First-principles data

compound & space group & system & functional & remark & result & experiment \\
\hline
Ca$_{4}$Bi$_{2}$O & I4/mmm & oxygen vacancy & r²SCAN+rVV10, against HSE06's band edges & - & E$_{C}$ − E$_{D}$ 0.64 eV; deepest defect energy level (above the VBM or below the CBM, whichever is closer) 0.64 eV & - \\
La23PtAl72 & P-6m2 & - & DFT (PBEsol) & - & volume per atom 21.4 A^3/atom & - \\
Mn$_{2}$VAl & Fm$\bar{3}$m & (331) slab & DFT (r2SCAN) & - & workfunction 3.97 eV & - \\
La$_{11}$YAu$_{12}$Bi$_{16}$ & P$\bar{4}$ & - & HSEsol & - & theoretical E$_{g}$ 0.76 eV & - \\
Nb$_{3}$Be$_{3}$B & Cmcm & - & DFT (r2SCAN) & - & Wulff-averaged surface energy 2.92 J/m2; Wulff area fraction of the main facet family 20 %; flatness of the Wulff polyhedron 1; equilibrium crystal shape (ECS) elongation 1.03; sphericity Ψ of the equilibrium particle shape 0.97; E$_{f}$ of a 5 nm nanoparticle -0.133 eV per atom & - \\
Hf5C4N & Immm & - & DFT (r2SCAN) & - & ρ 12.86 g cm⁻³; energy above the lowest-energy combination of other phases -2 meV per atom; energy of cohesion 8.01 eV per atom; electronic DOS g(E$_{F}$) 0.14 per eV per atom & - \\
Zr2CuSi2 & C2/m & (001) surface & r²SCAN+rVV10 & - & workfunction 4.77 eV & - \\
B3 MgTe & - & - & hybrid DFT (HSE06) & - & theoretical lowest direct bandgap 3.33 eV & band gap = 3.5 eV (quoted in the Experimental column of Table 1) \\
HgZnAsBr & Pmma & - & hybrid DFT (HSE06) & - & theoretical E$_{g}$ 2.29 eV & - \\
AgInTe2 & I-42d & (110) surface & r²SCAN+rVV10 & - & surface energy σ 0.39 J/m2 & - \\
CaNiP2O7 & P-1, No. 2 & - & r²SCAN+U & - & magnetic moment per atom 0.00 Bohr magnetons per atom & - \\
Mn$_{7}$Fe & Fm$\bar{3}$m & (111) slab & DFT (r2SCAN) & on the Mn3Fe side of (111), next to Mn & CH$_{4}$ dissociation barrier starting from the gas-phase molecule at the r2SCAN level 0.827 eV; E$_{TS}$ for CH$_{4}$ dissociation in r2SCAN 0.83 eV & - \\
Tm4Ni3Ga & Pmm2 & - & DFT (r2SCAN) & - & modulus of rigidity 29 GPa; E-modulus 79 GPa & - \\
AgIn5Se8 & P-42m & - & r²SCAN+rVV10 & - & K$_{0}$ 34 GPa & - \\
Bi3O4Cl & C2/c & - & DFT (r2SCAN) & - & K$_{0}$ 40 GPa & - \\
BaRu$_{3}$O$_{9}$ & P2$_{1}$/m & - & DFT (r2SCAN) & with most of the surface rearranged & equilibrium crystal shape (ECS) elongation 1.09; flatness of the Wulff polyhedron 1.101; Wulff area fraction of the main facet family 28 %; Wulff-averaged surface energy 0.63 J/m2; E$_{f}$ of a 5 nm nanoparticle -1.277 eV per atom & - \\